DFT results

Calculations on Ba2Er2O5 [C2/m, no. 12] with hybrid DFT (HSE06) yield a mean atomic volume of 17.1 Å³ per atom.

With BEEF-vdW, we obtain for Al6N2P3As [P3m1, no. 156] a mean atomic volume of 17.6 Å³ per atom.

Calculations on CuNb2Sb3 [P-4m2, no. 115] (+0.75% [001] uniaxial strain) with DFT-PBEsol yield a mean atomic volume of 19.4 Å³ per atom.

With DFT (r2SCAN), we obtain for B2 potassium hydride (remark: doubtful) a mean atomic volume of 19.1 Å³ per atom. As measured, KH (Fm-3m) has a volume of 23.15 Å³/atom (diffraction).